Computed values

crystal & symmetry & case & method & result & measured \\
\hline
intermetallic Ni$_2$NbSn & Fm-3m & - & r2SCAN0 & heat of formation -0.21 eV atom⁻¹ & - \\
C15 V$_2$Hf & Fd-3m & - & optB86b-vdW & V spin magnetic moment m$_s$ 0.00 μ_B & - \\
filled skutterudite Fe$_4$CeP$_{12}$ & - & - & MS2 & Ce spin magnetic moment m$_s$ 0.41 μ_B & - \\
rubidium tetrachlorocuprate (Rb$_2$CuCl$_4$) & Cmce & - & rVV10 & K$_0$ 21 GPa & - \\
monoclinic cupric oxide & C2/c & - & revPBE & Cu spin magnetic moment m$_s$ 0.00 μ_B & ordered moment = 0.68 μB (monoclinic tenorite, AF1 collinear AFM phase, for Cu, neutron diffraction) \\
α-scandium & - & - & r2SCAN+D4 & a 3.277 Å; lattice parameter c 5.316 Å & a = 3.309, c = 5.268 Å (hexagonal close packed, 298 K, average of several determinations) \\
C15 YFe2 & Fd-3m & - & r2SCAN meta-GGA & magnetic moment per atom 1.22 Bohr magnetons per atom & saturation moment per atom = 0.9667 μB (4.2 K, saturation magnetization) \\
RbBO2 & R-3c & - & MACE-MPA-0 (a learned potential that was trained on PBE), at its own relaxed structure and not DFT's & heat of formation -2.24 eV atom⁻¹ & formation enthalpy = -971 kJ/mol (298 K) \\
wurtz-stannite copper zinc silicon sulfide & - & - & DFT (PBE) & a 7.389 Å; lattice parameter b 6.467 Å; lattice parameter c 6.165 Å & a = 7.437, b = 6.4, c = 6.139 Å (296 K, diffraction, on the paper's own axes) \\
scacchite (manganese(II) chloride) & R-3m & - & r2SCANh & calculated E$_g$ 4.19 eV & - \\
vysotskite (PdS) & P42/m & - & BEEF-vdW & a 6.572 Å; lattice parameter c 6.713 Å & a = 6.43, c = 6.63 Å (tetragonal) \\
zinc-blende InSb & F-43m & - & AM05 & effective isotropic shear modulus μ 21.4 GPa; effective isotropic Young modulus Y 54.6 GPa; Poisson's ratio (polycrystalline average) 0.275; stiffness matrix element C11 59.5 GPa; stiffness matrix element C12 30.9 GPa; stiffness matrix element C13 30.9 GPa & shear modulus = 24.2 GPa (zincblende, isotropic polycrystal average), Young's modulus = 61.9 GPa (zincblende, isotropic polycrystal average), Poisson's ratio = 0.298 (isotropic average of measured elastic constants), C11 = 67.2 GPa (ZnS type, single crystal, adiabatic), C12 = 36.7 GPa (ZnS type, single crystal, adiabatic) \\
cesium silver antimony chloride double perovskite & Fm-3m & at the r2SCAN+rVV10 geometry & r2SCAN0 & calculated E$_g$ 3.01 eV & - \\
NiBa$_3$Sb$_2$O$_9$ & P6$_3$mc & - & r2SCAN meta-GGA & a 5.799 Å; lattice parameter c 14.344 Å & a = 5.837, c = 14.392 Å (diffraction) \\
Cr2O3 & R-3c & - & HSE06+D3 & effective isotropic shear modulus μ 128 GPa; effective isotropic Young modulus Y 327 GPa; Poisson's ratio (polycrystalline average) 0.281; stiffness matrix element C11 394 GPa; stiffness matrix element C12 165 GPa; stiffness matrix element C13 185 GPa & shear modulus = 123.2 GPa (eskolaite, single crystal, 298 K, isotropic average), Young's modulus = 276 GPa (possibly elevated), Poisson's ratio = 0.266 (isotropic average of measured elastic constants), C11 = 374 GPa (single crystal), C12 = 148 GPa (single crystal), C13 = 175 GPa (eskolaite, 298 K) \\
potassium magnesium carbonate (K$_2$Mg(CO$_3$)$_2$) & R-3m & - & r2SCAN+rVV10 & stiffness matrix element C33 69.6 GPa; stiffness matrix element C44 7.7 GPa; stiffness matrix element C66 66.0 GPa & - \\
AgNbO3 & Pbcm & - & SCAN & heat of formation -2.08 eV atom⁻¹ & - \\
CsSbSe2 & P21/c & - & r2SCANh & a 7.868 Å; lattice parameter b 10.312 Å; lattice parameter c 7.430 Å; β angle 101.61 deg & - \\
strontium copper oxide (SrCu$_2$O$_2$) & I4$_1$/amd & at the r²SCAN equilibrium geometry & an optimally tuned hybrid with spin-orbit coupling & calculated smallest direct gap 3.66 eV & band gap = 3.3 eV (tetragonal, direct) \\
α-calcium tetraborate & - & - & vdW-DF-cx & heat of formation -2.70 eV atom⁻¹ & formation enthalpy = -3340.9 kJ/mol (298 K) \\
titanium aluminum carbide 312 (Ti$_3$AlC$_2$) & P6$_3$/mmc & - & vdW-DF-cx & v$_L$ 8.93 km/s; transverse speed of sound 5.56 km/s; Θ$_D$ 785 K & longitudinal speed of sound = 8880 m/s (312 MAX phase), transverse speed of sound = 5.44 km/s (polycrystal, ultrasonic pulse-echo), Debye temperature = 765 K (312 MAX phase, calorimetric) \\
chalcopyrite zinc tin phosphide & - & - & RPBE & heat of formation -0.21 eV atom⁻¹ & formation enthalpy = -86.6 kJ/mol \\
alpha-Sm & R-3m & - & OFR2 & volume 33.0 Å3/atom & volume = 33.12 Å³/atom (diffraction) \\
lead copper oxide (PbCu$_2$O$_2$) & C2/c & - & optB88-vdW & volume 15.5 Å3/atom & volume = 15.08 Å³/atom (diffraction) \\